First-principles data

| Compound | Space group | System | Method | Theoretical band gap [eV] | observed |
|---|---|---|---|---|---|
| tetragonal Pd-Co-Ni compound PdCo<sub>2</sub>Ni | P4/mmm | - | r2SCAN | 0.00 | - |
| Cd2HgZnSe4 | Cm | +2% biaxial strain in the (001) plane, other dimensions held | PBEsol | 0.00 | - |
| trigonal indium gallium nitride InGaN<sub>2</sub> | P3m1 | ε_[0001] = -1.2%, uniaxial | LDA | 0.42 | In0.5Ga0.5N (alloy, wurtzite, P63mc): band gap 1.75 eV (film, 295 K, optical absorption) |
| orthorhombic Ag-Cu-Ni-Sn compound Ag<sub>3</sub>Cu<sub>2</sub>NiSn<sub>2</sub> | Pmm2 | biaxial ε<sub>∥</sub> = -0.75%, (001) plane | PBEsol | 0.00 | - |
| GeSe (germanium(II) selenide) | - | sheet, under an in-plane biaxial strain of +0.8% | MS2 | 1.27 | - |
| HfSSe | Pm | - | PBE+D3(BJ) | 0.31 | - |
| Ca2TiPtO6 | C2/m | +0.5% biaxial strain in the (010) plane | PBEsol | 1.14 | - |
| ZrHf<sub>2</sub>S<sub>4</sub>Se<sub>2</sub> | - | sheet, +1.6% uniaxial strain along the shortest lattice vector | r2SCAN | 1.42 | - |